Simulation summary

TiPtGeSi (#99) / RPA@r²SCAN / formation energy per atom: -0.4 eV per atom
Cd4Mg4Te3SSe4 (#1) / r2SCAN / formation energy per atom: -0.9 eV per atom
ScP (#194) / OFR2 / formation energy per atom: -1.5 eV per atom [lab value: ScP (Fm-3m): formation enthalpy -1.78 eV/atom (298 K, Knudsen effusion at 1767-2209 K)]
Mn2Fe5Ni (P4mm) / rev-vdW-DF2 (remark: doubtful: it includes the strain energy of another functional's geometry) / formation energy per atom: 0.1 eV per atom
WNb (R-3m) / PBEsol / formation energy per atom: 0.4 eV per atom
Pb5Se7 (C2/m) / HSE06 (remark: doubtful: it includes the strain energy of another functional's geometry) / formation energy per atom: -0.3 eV per atom
LaPtAuZn2 (P4/nmm) / PBEsol / formation energy per atom: -0.6 eV per atom
monoclinic Cr5Te8 (C2/m) / PBEsol / formation energy per atom: -0.1 eV per atom
MgScNO (Pbcm) / SevenNet-0 (machine-learned potential) / formation energy per atom: -2.2 eV per atom
In7P3As3Sb (Imm2) / PBEsol / formation energy per atom: -0.2 eV per atom
SbAs3Te6 (#11) / r2SCAN / formation energy per atom: 0.0 eV per atom
Ni4ZrHf2As4 (#121) / PBEsol / formation energy per atom: -0.7 eV per atom
Sb2GeTe4 (#119) / r2SCAN / formation energy per atom: 0.0 eV per atom [lab value: Sb2GeTe4 (layered tetradymite-like, R-3m): formation enthalpy -79.14 kJ/mol (298 K, silver-saturated, extrapolated from 455-505 K, EMF of galvanic cells)]
Ag3TiHf (#99) / PET-OMat-S (machine-learned potential) / formation energy per atom: 0.0 eV per atom
Cd3Ni9CN2 (#164) / SevenNet-0 (machine-learned potential) / formation energy per atom: -0.1 eV per atom
MnPd2Ni (P4/mmm) / PET-OMat-S (machine-learned potential) (remark: not the ground state) / formation energy per atom: -0.1 eV per atom
SnNb2C MAX phase / PBEsol / formation energy per atom: -0.5 eV per atom
CdZnSi2As4 (#82) / r2SCAN / formation energy per atom: -0.2 eV per atom
In3Ga2P2Bi3 (#160) / HSE06 (remark: doubtful: it includes the strain energy of another functional's geometry) / formation energy per atom: 0.0 eV per atom
Ta4TiFe (C2/m) / SevenNet-0 (machine-learned potential) / formation energy per atom: 0.0 eV per atom
Ir3Ta (#139) / HSE06 / formation energy per atom: -0.8 eV per atom
GaRu2V (#131) / MS0 / formation energy per atom: -0.6 eV per atom
Re3SSe5 (#8) / r²SCAN-L (remark: doubtful: it includes the strain energy of another functional's geometry) / formation energy per atom: -0.2 eV per atom
GeSc2HfO6 (#187) / vdW-DF-cx (remark: doubtful: it includes the strain energy of another functional's geometry) / formation energy per atom: -2.9 eV per atom
InCdZnNaS4 (#1), P1-ordered, unlike-pair fraction 80% / HSE06 / formation energy per atom: -0.8 eV per atom
WCrCo (Imma) / PET-OMat-S (machine-learned potential) / formation energy per atom: 0.0 eV per atom
Al5Cu3NiIr (#99) / HSE06 / formation energy per atom: -0.5 eV per atom
MnAg3Sc3Se8 (#166) / HSE06 (remark: doubtful: it includes the strain energy of another functional's geometry) / formation energy per atom: -1.1 eV per atom
Al2GaAs3 (#156) / PET-OMat-S (machine-learned potential) / formation energy per atom: -0.4 eV per atom
Cu2Mg4S5O (#12) / r2SCAN (remark: doubtful: it includes the strain energy of another functional's geometry) / formation energy per atom: -1.1 eV per atom
Tl2MgSe4 (#111) / PET-OMat-S (machine-learned potential) / formation energy per atom: -0.5 eV per atom
VTiHf2O8 (#25) / r2SCAN / formation energy per atom: -3.4 eV per atom